When rock-salt ScAs (Fm-3m) is calculated with r2SCAN meta-GGA, the dimensionless electron–phonon coupling λ_el-ph is 0.099 and the electron mean free path at room temperature is 31.22 nm.

We ran DFT (PBE) on AlB₂N₂P (P3m1) and found that its volume is 10 Å³ per atom.

When cubic ruthenium ditelluride is calculated with DFT (PBEsol), the polycrystalline shear modulus in the Voigt-Reuss-Hill approximation is 84.49 GPa, the isotropic Young's modulus in the Voigt–Reuss–Hill (VRH) scheme is 208.6 GPa, the stiffness matrix element C11 is 275.7 GPa, the stiffness matrix element C12 is 58.47 GPa, the stiffness matrix element C44 is 71.36 GPa and the Poisson's ratio from the Hill-averaged bulk and shear moduli is 0.234.

When NaCl-type potassium iodide (P = 2 GPa) is calculated with DFT (PBEsol), the lattice constant a is 6.736 angstrom, the volumetric mass density is 3.607 g/cm^3, the mean nearest-neighbour (NN) spacing is 3.368 angstrom, the distance from potassium to the closest atom in its first coordination shell is 3.368 angstrom, the longest K–neighbour distance in the first coordination sphere is 3.368 angstrom and the volume change is -11.45 %. Measurements on KI (Fm-3m) at ambient pressure find a = 7.05 Å (298 K) and a density of 3.07 g/cm³.

When rock salt calcium sulphide is calculated with DFT (PBE), the electron effective mass m* is 0.41 m_e.

We ran PET-OMat-S (machine-learned potential) on layered α-lithium metaaluminate and found that its softest optical mode frequency at q = 0 (negative if unstable) is 226.8 1/cm, its orientation-averaged phonon thermal conductivity at room temperature is 18.41 W/mK, its κ_ph(300 K) perpendicular to the c axis is 23.03 W/mK, its lattice thermal conductivity parallel to c (300 K) is 9.186 W/mK and its average lattice thermal conductivity of the isotopically pure crystal at room temperature is 18.88 W/mK. Experimentally, LiAlO2 (P41212) has a thermal conductivity of 13.5 W/(m K) (300 K, experimental value quoted from Ortiz et al.).

We ran DFT (PBEsol) on Cd₂Sb₂Sr (P3̄m1) and found that its lattice constant a is 4.710 angstrom, its cell parameter along the c axis is 7.739 angstrom, its volumetric mass density is 6.209 g/cm^3 and its mean nearest-neighbour (NN) spacing is 2.962 angstrom. Experiment gives it a = 4.709, c = 7.822 Å (diffraction).

When TiRh2In (Fm-3m) (on the lattice of TiCu2In) is calculated with WC, the DOS within ~0.2 eV of E_F is 0.880 states/eV per atom and the mean Fermi velocity ⟨v_F⟩ is 2.528 10⁵ m/s.

We ran r2SCAN+SOC on TaMo3N4 (P-6m2) and found that its formation energy is -0.7 eV atom⁻¹.

When cubic diamond (carbon) (under biaxial strain of +1.6% in the (001) plane) is calculated with GFN1-xTB (tight binding), the calculated energy band gap is 5.4 eV. In experiments on unstrained C (diamond, Fd-3m), the band gap is 5.5 eV (bulk).

We ran PET-OMAD-S (machine-learned potential) on thallium bismuth selenide (R3̄m) and found that its stiffness matrix element C44 is 28.97 GPa, its Poisson's ratio from the Hill-averaged bulk and shear moduli is 0.292, its longitudinal wave speed c_L in a polycrystal is 2.794 km s⁻¹, its transverse sound velocity v_t of the polycrystalline aggregate is 1.514 km s⁻¹ and its θ_D from elastic constants is 164.5 K.

When alpha-alane (aluminium hydride) (P = 3 GPa) is calculated with DFT (PBEsol), the polycrystalline shear modulus in the Voigt-Reuss-Hill approximation is 54.14 GPa, the isotropic Young's modulus in the Voigt–Reuss–Hill (VRH) scheme is 120.9 GPa, the stiffness matrix element C11 is 111.6 GPa, the stiffness matrix element C12 is 2.15 GPa and the stiffness matrix element C13 is 28.58 GPa.

When zinc blende cadmium(II) sulfide (F4̄3m) (P = 1 GPa) is calculated with rSCAN, the calculated E_g^dir is 1.534 eV. Measurements on CdS (sphalerite, F-43m) at ambient pressure find a band gap of 2.42 eV (298 K).

We ran r2SCAN meta-GGA on NaIn2 (P63/mmc) and found that its B_0 is 32 GPa.

We ran r2SCAN meta-GGA on RuRh (R-3m) and found that its ab-plane ρ × λ is 3.833 10⁻¹⁶ Ω m² and its ρ × λ parallel to the c axis is 4.790 10⁻¹⁶ Ω m².

We ran DFT (PBEsol) on zinc blende magnesium selenide (F4̄3m) and found that its polycrystalline shear modulus in the Voigt-Reuss-Hill approximation is 14.97 GPa, its isotropic Young's modulus in the Voigt–Reuss–Hill (VRH) scheme is 40.67 GPa, its energy relative to the rock-salt phase is 50.59 meV atom⁻¹, its Poisson's ratio from the Hill-averaged bulk and shear moduli is 0.358 and its longitudinal wave speed c_L in a polycrystal is 4.544 km s⁻¹.

We ran DFT (PBE) on Ag₂AuSb (P3m1) (remark: doubtful) and found that its mean Fermi velocity ⟨v_F⟩ is 10.73 10⁵ m/s.

We ran DFT-LDA on delta-Al₃Ni₂ (P = 6 GPa) and found that its volume is 13 Å³ per atom.

We ran DFT (PBEsol) on Cs4H3F (Pm-3m) and found that its volumetric mass density is 3.963 g/cm^3, its mean nearest-neighbour (NN) spacing is 3.072 angstrom, its lattice constant a is 6.145 angstrom, its average distance between F and its 6 nearest neighbours is 3.072 angstrom and its average distance between H and its 6 nearest neighbours is 3.072 angstrom.

We ran SCAN on B11 TiAg (P4/nmm) and found that its DOS within ~0.2 eV of E_F is 0.381 states/eV per atom and its mean Fermi velocity ⟨v_F⟩ is 4.714 10⁵ m/s.

When CuAu-ordered Ga₀.₅Al₀.₅N (P4̄m2) is calculated with PET-OMat-S (machine-learned potential), the orientation-averaged phonon thermal conductivity at room temperature is 124.4 W/mK, the κ_ph(300 K) perpendicular to the c axis is 138.8 W/mK, the lattice thermal conductivity parallel to c (300 K) is 95.50 W/mK and the average lattice thermal conductivity of the isotopically pure crystal at room temperature is 132.5 W/mK.

We ran DFT-LDA on AuLi₃ (Fm3̄m) (+1.5% uniaxial strain parallel to [001]) and found that its DOS within ~0.2 eV of E_F is 0.326 states/eV per atom, its mean Fermi velocity ⟨v_F⟩ is 7.278 10⁵ m/s, its E(ε) − E(0) is 0.027 meV atom⁻¹ and its uniaxial stress (tension positive) is 0.027 GPa.

We ran DFT (PBEsol) on antifluorite lithium selenide (+2% uniaxial strain parallel to [111]) and found that its calculated E_g^dir is 3.247 eV.

We ran PBE+D3 on ZnO (F-43m) (+2.4% biaxial strain in the (001) plane) and found that its E(ε) − E(0) is 3.450 meV atom⁻¹ and its mean biaxial stress (tension positive) is 1.941 GPa.